1. MoCu6Zn (space group P4/mmm): HSE06 C33 156.9 GPa, C44 86.94 GPa, Poisson's ratio from the Hill-averaged bulk and shear moduli 0.361, isotropic aggregate V_P 4.713 km s⁻¹, transverse sound velocity v_t of the polycrystalline aggregate 2.196 km s⁻¹, θ_D from elastic constants 315.2 K
2. alpha-BeSO4, at 4.5 GPa: PET-MAD-S 1.6 (machine-learned potential) average lattice thermal conductivity at 300 K 22.77 W/m-K, lattice contribution to the thermal conductivity normal to the c axis at 300 K 22.21 W/m-K, phonon thermal conductivity along the c-axis at 300 K 23.89 W/m-K, mean phonon thermal conductivity κ_ph at 300 K, excluding phonon-isotope scattering 22.85 W/m-K
3. Cd5SSe4 (space group I-4): r2SCAN formation energy -0.8 eV/atom
4. KHF2 (space group R-3m): r2SCAN V/N 17 Å^3/atom [experiment: KHF2 (I4/mcm): volume 13.68 Å³/atom (diffraction)]
5. Ti2ZnGa (space group I4/mmm), on the lattice of Ti2ZnSn: r2SCAN ab-plane electron-phonon resistivity at 300 K 26.67 μΩ·cm, ρ_ph(300 K) along c 50.91 μΩ·cm, electron-phonon coupling parameter 0.488, conduction-electron mean free path at 300 K 3.510 nm
6. ZnGa4As4S (space group R3m): PET-OMAD-S (machine-learned potential) lowest ω_opt(Γ) (< 0 if imaginary) 40.78 cm-1, average lattice thermal conductivity at 300 K 17.72 W/m-K, lattice contribution to the thermal conductivity normal to the c axis at 300 K 19.09 W/m-K, phonon thermal conductivity along the c-axis at 300 K 14.97 W/m-K, mean phonon thermal conductivity κ_ph at 300 K, excluding phonon-isotope scattering 18.02 W/m-K
7. Ge2SSe3 (space group Cm), -1.2% biaxial strain in the (001) plane: HSE06+D3(BJ) calculated band gap 1.9 eV
8. CsKZrF6 (space group P312): MS-PBEl V/N 25 Å^3/atom
9. D022 VNi3: CHGNet 0.3.0 (machine-learned potential) V/N 11 Å^3/atom [experiment: volume 11.31 Å³/atom (diffraction)]
10. GeSi4 (space group I-4m2), at 1 GPa: SCAN V/N 20 Å^3/atom
11. Fr2MoOI5 (space group I4mm), -4.5% uniaxial strain along [110], other dimensions held: r2SCAN (remark: not the ground state; without LO-TO splitting) highest-frequency Γ mode without LO–TO splitting 979 cm-1
12. HfTi2Ga (space group Pmmm): HSE06 DOS within ~0.2 eV of E_F 0.932 states/eV per atom, average Fermi velocity 2.994 10⁵ m/s, G_H 44.95 GPa, Young's modulus (Voigt–Reuss–Hill average) 119.5 GPa, Poisson's ratio from the Hill-averaged bulk and shear moduli 0.330, isotropic aggregate V_P 4.676 km s⁻¹
13. Ba2IBr3 (space group P-4m2): PBEsol+D3 V/N 39 Å^3/atom
14. K2Na2SeTe (space group P4mm): PET-OMAD-S (machine-learned potential) C44 10.61 GPa, Poisson's ratio from the Hill-averaged bulk and shear moduli 0.259, isotropic aggregate V_P 3.336 km s⁻¹, transverse sound velocity v_t of the polycrystalline aggregate 1.903 km s⁻¹, θ_D from elastic constants 199.9 K
15. Na3Ir3SeS5 (space group Cm): PBEsol (remark: doubtful) ε_∞ (isotropic average) 10.48, n_∞ (orientational average) 3.237
16. Ta3VC2Si2 (space group Pm): SevenNet-l3i5 (machine-learned potential) formation energy -0.5 eV/atom